Calculated properties

Within r2SCAN+rVV10, perovskite KTaO3 is found to have a lattice constant a of 3.981 Å. Experimentally, it has a = 3.989 Å (perovskite).

α-SnO (P4/nmm) was studied in r2SCANh, where its lattice constant a equals 3.793 Å and its lattice constant c equals 4.960 Å. In experiments on it, a = 3.796 Å (litharge type (B10)).

orthorhombic NaBaP3O9 (#19) was studied in PBE+D3, where its lattice constant a equals 5.776 Å, its lattice constant b equals 11.108 Å and its lattice constant c equals 12.320 Å. Measurements on it find a = 5.785, b = 11.055, c = 12.278 Å (diffraction, on the paper's own axes).

L12 Cu3Au (#221) was studied in HSE06+D3, where its lattice constant a equals 3.693 Å. When Cu3Au (Pm-3m) is measured, a = 3.75 Å (L1_2).

GaAs was studied in RPBE, where its lattice constant a equals 5.805 Å. In the lab, GaAs (F-43m) shows a = 5.65 Å (zincblende, 298 K).

Th3P4-type Hf3N4 was studied in vdW-DF3-opt2, where its lattice constant a equals 6.679 Å. When it is measured, a = 6.702 Å (powder).

tetragonal VMoO5 (#85) was studied in DFT-PBEsol, where its lattice constant a equals 6.599 Å and its lattice constant c equals 4.419 Å. Experimentally, VMoO5 (P4/n) has a = 6.608, c = 4.265 Å.

Tl2Cu2SnS4 (Ibam) was studied in DFT-PBEsol, where its lattice constant a equals 5.207 Å, its lattice constant b equals 11.323 Å and its lattice constant c equals 13.379 Å. When Tl2Cu2SnS4 (Ibam) is measured, a = 5.379, b = 11.268, c = 13.413 Å (175 K, diffraction, on the paper's own axes).